Calculated properties

Q: What does SevenNet-0+D3(BJ) (machine-learned potential) give for rhombohedral Au3KLi2P2 [R-3m] (remark: doubtful: the cell is unstable against strain in DFT)?
A: The C44 is 19.78 GPa, the ν_VRH is 0.375, the aggregate compressional wave velocity VP is 2.858 km s⁻¹, the polycrystalline shear wave velocity is 1.279 km s⁻¹ and the ΘD (elastic) is 157.7 K.

Task: estimate the DFT-LDA result for tetragonal CaCsF2H [P4/mmm].
Answer: C44 23.52 GPa, ν_VRH 0.242, aggregate compressional wave velocity VP 4.702 km s⁻¹, polycrystalline shear wave velocity 2.743 km s⁻¹ and ΘD (elastic) 350.2 K

Q: What does MACE-MPA-0 (machine-learned potential) give for Ni6SiS2 [I4mm]?
A: The C44 is 51.95 GPa, the ν_VRH is 0.331, the aggregate compressional wave velocity VP is 5.590 km s⁻¹, the polycrystalline shear wave velocity is 2.810 km s⁻¹ and the ΘD (elastic) is 406.0 K.

Task: estimate the MACE-MPA-0 (machine-learned potential) result for hexagonal Au2Bi3 [P6_3/mmc].
Answer: C44 14.69 GPa, ν_VRH 0.421, aggregate compressional wave velocity VP 2.492 km s⁻¹, polycrystalline shear wave velocity 0.921 km s⁻¹ and ΘD (elastic) 102.5 K

Q: What does PET-OMat-S+D3(BJ) (machine-learned potential) give for NaAgIn2Te4 [I-42m]?
A: The C44 is 7.52 GPa, the ν_VRH is 0.392, the aggregate compressional wave velocity VP is 2.881 km s⁻¹, the polycrystalline shear wave velocity is 1.217 km s⁻¹ and the ΘD (elastic) is 124.9 K.

Q: What does MACE-MPA-0 (machine-learned potential) give for hexagonal Al3CoSc3Sn2 [P-62m]?
A: The C44 is 66.36 GPa, the ν_VRH is 0.253, the aggregate compressional wave velocity VP is 5.401 km s⁻¹, the polycrystalline shear wave velocity is 3.104 km s⁻¹ and the ΘD (elastic) is 383.8 K.

Q: What does MACE-MPA-0 (machine-learned potential) give for tetragonal BaBiHMg [P4/nmm]?
A: The C44 is 28.52 GPa, the ν_VRH is 0.230, the aggregate compressional wave velocity VP is 3.008 km s⁻¹, the polycrystalline shear wave velocity is 1.780 km s⁻¹ and the ΘD (elastic) is 196.4 K.

Q: What does GGA-PBEsol give for rhombohedral Cl6KNa2Y [R-3]?
A: The C44 is 10.32 GPa, the ω_max(Γ) of the simulation cell is 266.0 1/cm, the formation energy referenced to the R-3 phases of K3YCl6 and Na3YCl6 is 6.112 meV/atom, the ν_VRH is 0.314, the aggregate compressional wave velocity VP is 3.706 km s⁻¹ and the polycrystalline shear wave velocity is 1.928 km s⁻¹.

Q: What does PET-OMat-S (machine-learned potential) give for trigonal Ir2Rh7 [P-31m]?
A: The C44 is 140.1 GPa, the ν_VRH is 0.252, the aggregate compressional wave velocity VP is 5.726 km s⁻¹, the polycrystalline shear wave velocity is 3.297 km s⁻¹ and the ΘD (elastic) is 450.8 K.

Q: What does PET-OMAD-S+D3(BJ) (machine-learned potential) give for rhombohedral Al6InSb7 [R3m]?
A: The C44 is 23.54 GPa, the ν_VRH is 0.286 and the Vickers hardness (empirical model) is 4.061 GPa.

Q: What does SevenNet-0 (machine-learned potential) give for CaCuO2 [Cmmm]?
A: The C44 is 31.00 GPa, the ν_VRH is 0.282, the aggregate compressional wave velocity VP is 6.388 km s⁻¹, the polycrystalline shear wave velocity is 3.519 km s⁻¹ and the ΘD (elastic) is 509.9 K.

Task: estimate the CHGNet 0.3.0 (machine-learned potential) result for tetragonal GeO4V [I4_1md].
Answer: C44 86.32 GPa, ν_VRH 0.319, aggregate compressional wave velocity VP 7.394 km s⁻¹, polycrystalline shear wave velocity 3.814 km s⁻¹ and ΘD (elastic) 588.9 K

Q: What does PET-MAD-S 1.6 (machine-learned potential) give for trigonal ordered Sr0.5Ca0.5CuP [P-3m1]?
A: The C44 is 43.60 GPa, the ν_VRH is 0.214, the aggregate compressional wave velocity VP is 5.493 km s⁻¹, the polycrystalline shear wave velocity is 3.311 km s⁻¹ and the ΘD (elastic) is 405.2 K.

Task: estimate the PET-OMat-S (machine-learned potential) result for rhombohedral BaCuZn2 [R3m].
Answer: C44 5.15 GPa and ν_VRH 0.347

Q: What does PET-OMAD-S (machine-learned potential) give for Ta2CuPtPd12 [I4/mmm]?
A: The C44 is 110.5 GPa, the ω_max(Γ) of the simulation cell is 216.4 1/cm, the ν_VRH is 0.329, the aggregate compressional wave velocity VP is 4.819 km s⁻¹, the polycrystalline shear wave velocity is 2.433 km s⁻¹ and the ΘD (elastic) is 332.4 K.

In experiments on Pb0.2Sn0.8Se0.2Te0.8 (alloy, Fm-3m), the Debye temperature is 190.5 K (from elastic constants, from measured sound speeds).
Task: estimate the GGA-PBEsol result for tetragonal PbSeSn4Te4 [I4/mmm].
Answer: C44 14.69 GPa, ν_VRH 0.258, aggregate compressional wave velocity VP 3.509 km s⁻¹, polycrystalline shear wave velocity 2.004 km s⁻¹ and ΘD (elastic) 212.1 K

Q: What does PET-OMAD-S (machine-learned potential) give for trigonal Bi2NTi6 [P-3m1]?
A: The C44 is 35.13 GPa, the ν_VRH is 0.366, the aggregate compressional wave velocity VP is 4.350 km s⁻¹, the polycrystalline shear wave velocity is 1.998 km s⁻¹ and the ΘD (elastic) is 264.6 K.

Task: estimate the GGA-PBEsol result for hexagonal As2CoHfY [P6_3mc].
Answer: C44 86.10 GPa, ν_VRH 0.250, aggregate compressional wave velocity VP 5.064 km s⁻¹, polycrystalline shear wave velocity 2.924 km s⁻¹ and ΘD (elastic) 367.4 K

Task: estimate the PET-MAD-S 1.6 (machine-learned potential) result for tetragonal Nb2TaZr [P4/mmm].
Answer: C44 34.64 GPa and ν_VRH 0.368

Q: What does MACE-MPA-0 (machine-learned potential) give for SnNi2Se3 [P-3m1]?
A: The C44 is 29.36 GPa, the ν_VRH is 0.303, the aggregate compressional wave velocity VP is 3.570 km s⁻¹, the polycrystalline shear wave velocity is 1.899 km s⁻¹ and the ΘD (elastic) is 234.9 K.

Q: What does r²SCAN give for tetragonal GeO8SiSnZr [I-4m2]?
A: The C44 is 91.47 GPa, the formation energy referenced to the I-4m2 phases of Sn2SiGeO8 and Zr2SiGeO8 is 0.886 meV/atom, the ν_VRH is 0.305, the aggregate compressional wave velocity VP is 7.867 km s⁻¹, the polycrystalline shear wave velocity is 4.167 km s⁻¹ and the ΘD (elastic) is 618.5 K.

Q: What does MACE-MPA-0 (machine-learned potential) give for rhombohedral LiO3Ru [R3c]?
A: The C44 is 80.40 GPa, the ν_VRH is 0.298, the aggregate compressional wave velocity VP is 6.713 km s⁻¹, the polycrystalline shear wave velocity is 3.601 km s⁻¹ and the ΘD (elastic) is 555.8 K.

Task: estimate the SevenNet-l3i5 (machine-learned potential) result for Ca5Ir3O12 [P-62m].
Answer: C44 49.03 GPa, ν_VRH 0.284, aggregate compressional wave velocity VP 5.316 km s⁻¹, polycrystalline shear wave velocity 2.921 km s⁻¹ and ΘD (elastic) 416.5 K

Q: What does PET-MAD-S 1.6 (machine-learned potential) give for rhombohedral ordered Ga0.8Al0.2As0.2Sb0.8 [R3m]?
A: The C44 is 27.60 GPa, the ν_VRH is 0.252 and the Vickers hardness (empirical model) is 4.683 GPa.

Q: What does MACE-MPA-0 (machine-learned potential) give for tetragonal AgBi2SbTe4 [I4/mmm]?
A: The C44 is 6.71 GPa, the ω_max(Γ) of the simulation cell is 103.3 1/cm, the ν_VRH is 0.341, the aggregate compressional wave velocity VP is 2.795 km s⁻¹, the polycrystalline shear wave velocity is 1.372 km s⁻¹ and the ΘD (elastic) is 144.3 K.

Q: What does PET-MAD-S 1.6 (machine-learned potential) give for tetragonal Mg2Rh2Sr [P4/mbm]?
A: The C44 is 23.69 GPa, the ν_VRH is 0.312, the aggregate compressional wave velocity VP is 4.332 km s⁻¹, the polycrystalline shear wave velocity is 2.266 km s⁻¹ and the ΘD (elastic) is 283.3 K.

Q: What does rigid-ion Morse (force field) give for hexagonal Ge3Mg2O8 [P6_3mc]?
A: The C44 is 36.39 GPa and the ν_VRH is 0.323.

Q: What does HSE give for tetragonal Br4CsInK2 [I4/mmm]?
A: The C44 is 3.97 GPa, the ν_VRH is 0.298, the aggregate compressional wave velocity VP is 2.599 km s⁻¹, the polycrystalline shear wave velocity is 1.395 km s⁻¹ and the ΘD (elastic) is 134.8 K.

Q: What does rVV10 give for 2H-tungsten ditelluride?
A: The C44 is 17.28 GPa and the ν_VRH is 0.213.

Q: What does PET-OMat-S (machine-learned potential) give for rhombohedral ordered CdSe0.125Te0.875 [R3m]?
A: The C44 is 11.43 GPa and the ν_VRH is 0.336.

Task: estimate the MACE-MPA-0 (machine-learned potential) result for Fe2Co2Ge [R-3m].
Answer: C44 70.51 GPa, ν_VRH 0.332, aggregate compressional wave velocity VP 6.033 km s⁻¹, polycrystalline shear wave velocity 3.026 km s⁻¹ and ΘD (elastic) 444.3 K

Q: What does SevenNet-0 (machine-learned potential) give for tetragonal La5P4S [I4/mmm]?
A: The C44 is 23.32 GPa, the ν_VRH is 0.307, the aggregate compressional wave velocity VP is 4.642 km s⁻¹, the polycrystalline shear wave velocity is 2.449 km s⁻¹ and the ΘD (elastic) is 270.9 K.